Computed values

## monoclinic Pt2NiCu2Al5 in No. 8
EAM (force field) results
remark: doubtful: it relaxed to a cell whose proportions differ from the given one's by over 8%
volume per atom: 15.2 Å3/atom

## HfZr2S2Te3Se in Cm, Cm order with 38% unlike pairs
r2SCAN+D3(BJ) results
mean density of states in a window of roughly ±0.4 eV centred on E_F: 0.197 states/eV per atom
relative energy vs. the Cm ordering with 44% heteroatomic pairs: -8.724 meV per atom

## orthorhombic NbW2MoSe8 in No. 44
rev-vdW-DF2 results
volume per atom: 20.8 Å3/atom

## trigonal Pb4Zn4S7Se in No. 156
r2SCAN+rVV10 results
unit-cell edge length a: 3.914 angstrom
unit-cell parameter c: 31.42 angstrom
density: 5.552 g/cc
mean nearest-neighbour (NN) spacing: 2.500 angstrom

## EuAgTeF in P4/nmm
PBEsol results
bulk modulus K: 56 GPa

## trigonal Pb5SnSe6 in No. 164, (11-20)-plane biaxial strain: +1%
GFN1-xTB (tight binding) results
volume per atom: 25.6 Å3/atom

## tetragonal Sr2Au10AlGa in No. 115, -1% uniaxial strain parallel to [001]
r2SCAN results
unit-cell edge length a: 7.229 angstrom
unit-cell parameter c: 5.273 angstrom
density: 13.51 g/cc
mean nearest-neighbour (NN) spacing: 2.798 angstrom
d_min(Au–first shell): 2.637 angstrom
maximum first-shell Au–neighbour separation r_max: 3.306 angstrom

## NbCo2 in C2/m
PBEsol results
volume per atom: 12.3 Å3/atom
expt.: NbCo2 (Fd-3m): volume 12.95 Å³/atom (diffraction)